Simulation summary

## Be2AlGa3O8 in Pm
PBE results
transverse speed of sound in a polycrystal: 3.662 km/s
elastic Debye temperature: 544.3 K

## AlCl₂CrO₂ in Pmm2, #25, freestanding sheet, 1 monolayer
rev-vdW-DF2 results
cleavage energy: 0.22 J/m2

## GeSiC2 in R3m, neutral C vacancy (next to 3 Ge and 1 Si), 28-atom cell
r2SCAN results
net spin moment of the cell: 2 μB
largest spin moment on one atom: 0.200 μB

## ordered Sc₀.₂₅Al₀.₇₅N in Pm3̄m, #221
PET-OMat-S (machine-learned potential) results
highest zone-centre vibration of the computed cell: 694.5 cm⁻¹
energy of mixing from ScN and AlN in the Fm-3m structure: 165.0 meV/atom

## monoclinic AlGaO₃ (100), 17.9 Å thick layer
MACE-MPA-0 (machine-learned potential) results
surface energy: 0.42 J/m2

## AlAs₃Ga₂ in P3m1, #156
LDA results
calculated widest gap near the Fermi level: 0.286 eV
calculated gap between filled and empty levels: 0.286 eV

## CdIn₄O₈Zn in I4̄m2, #119, chlorine substituting for oxygen (next to 3 In and 1 Zn), substituted fraction x = 1/16
PBEsol results
calculated widest gap near the Fermi level: 0.821 eV
calculated gap between filled and empty levels: 0.000 eV

## ZrSiS (zirconium silicon sulfide) in P4/nmm, #129, (100) facet, 7.0 Å thick layer
PET-MAD-S 1.6 (machine-learned potential) results
surface energy: 1.67 J/m2

## D03 Co₃Fe
MEAM (force field) results
volume: 11.3 Å³/atom

## Al2SbAs in P-4m2
PET-OMat-S (machine-learned potential) results
shear modulus (Hill average): 32.85 GPa
Young's modulus (Hill average): 82.77 GPa
elastic constant C11: 107.1 GPa
elastic constant C12: 22.45 GPa
elastic constant C13: 42.38 GPa
elastic constant C33: 88.28 GPa

## Bi₃SbTe₆ in Pm, #6, freestanding sheet, 1 monolayer
PBE+D3(BJ) results
mean distance to the nearest neighbour: 3.056 Å
height between the outermost atoms: 7.562 Å
lattice constant a: 4.317 Å
lattice constant b: 7.493 Å

## C₃Ge₂Si₄Sn (112̄0) in P3m1, #156, 5.2 Å thick layer
PBE+D3(BJ) results
remark: doubtful: it includes the strain energy of another functional's geometry
surface energy: 1.06 J/m2

## Al4Ga8C3 in C2
PBE+D3 results
calculated band gap: 0.00 eV

## Co₃Pd (110) in Pmmm, #47, 6.2 Å thick layer
PBE results
calculated band gap: 0.00 eV

## 2H-Si₀.₅Ge₀.₅ (112̄0), 11.9 Å layer with hydrogen surface passivation
HSE06 results
calculated band gap: 1.81 eV
experimental value: Si0.5Ge0.5 (alloy, amorphous): optical gap = 1.43 eV (film, hydrogenated a-Si,Ge:H, about 50 at.% Ge, magnetron sputtered, Tauc plot)

## WMoSi4 in Cmme, neutral Mo-on-W antisite, 36-atom cell
PBE results
density of states within about 0.4 eV of the Fermi level: 0.118 states/eV per atom

## Bi₂MnSe₂Te₂ in P1, #1, sulfur substituting for selenium (next to 3 Bi), substituted fraction x = 1/8
r²SCAN+rVV10 results
remark: doubtful: it includes the strain energy of another functional's geometry
substitution energy: -0.05 eV

## Co4Ag3Pd in R-3m
PBE results
density of states within about 0.4 eV of the Fermi level: 1.144 states/eV per atom
spin polarisation near the Fermi level: -74.55 %
largest spin moment on one atom: 1.847 μB

## CoNiPt₂ in Pmmm, #47
EAM (force field) results
lowest optical phonon at the zone centre (negative if imaginary): 72.97 cm⁻¹

## ordered Hf₀.₂₅Ti₀.₇₅O₂ in Pm, #6, neutral oxygen vacancy (site 5 of 8), 24-atom supercell
PBEsol results
mean outward shift of the defect site's first shell of neighbours: -0.041 Å
largest shift of a host atom: 0.334 Å

## MgSb₂Sn in R3m, #160, boron substituting for tin, substituted fraction x = 1/7
PET-OMat-S (machine-learned potential) results
substitution energy: 2.02 eV

## HgPb₄Pt (100) in I422, #97, 7.6 Å thick layer
PBE results
work function: 3.80 eV

## Cd₃Mg₃SeTe₅ in P3m1, #156, neutral cadmium-on-tellurium antisite (site 1 of 5), 36-atom supercell
r2SCAN results
remark: doubtful: the moment doesn't fit the electron count, so bands are partly filled on this k-mesh
calculated widest gap near the Fermi level: 0.777 eV
calculated gap between filled and empty levels: 0.000 eV

## ClINi in R3m, #160, freestanding sheet, 1 monolayer
LDA results
cleavage energy: 0.23 J/m2

## GeMg₂N₄Si in P2₁, #4, iron substituting for silicon, substituted fraction x = 1/4
PBEsol results
lattice constant a: 5.403 Å
lattice constant b: 5.096 Å
lattice constant c: 6.585 Å
mean distance from the doped site to its 4 nearest neighbours: 1.866 Å
change in volume per atom: 1.247 %

## ordered Sn₀.₅Ge₀.₅ in Pmma, #51, indium substituting for tin, with 6.25% indium
PBEsol results
lattice constant a: 4.253 Å
lattice constant b: 4.331 Å
lattice constant c: 6.188 Å
mean distance from the doped site to its 4 nearest neighbours: 2.686 Å
change in volume per atom: -0.229 %

## L10 FeNi in P4/mmm, #123
MACE-MPA-0 (machine-learned potential) results
volume: 11.4 Å³/atom
experimental value: volume = 11.49 Å³/atom (diffraction)

## Br₂KTl in P3̄m1, #164
PET-OMat-S (machine-learned potential) results
volume: 38.4 Å³/atom

## YRu2Si2 in I4/mmm, Ge substituting for Si, 1 in 10
rev-vdW-DF2 results
density of states within about 0.4 eV of the Fermi level: 0.498 states/eV per atom

## AgAl₂Ni (112̄0) in R3̄m, #166, 4.2 Å thick layer
EAM (force field) results
surface energy: 1.31 J/m2

## AsHg₂I in R3m, #160, tellurium substituting for arsenic, substituted fraction x = 1/7
SevenNet-0 (machine-learned potential) results
substitution energy: -0.43 eV

## Mo₂S₂SeTe in P3m1, #156, neutral molybdenum-on-selenium antisite, 24-atom supercell
PBE0 results
calculated widest gap near the Fermi level: 1.329 eV
calculated gap between filled and empty levels: 1.329 eV
net spin moment of the cell: 2 μB
largest spin moment on one atom: 2.267 μB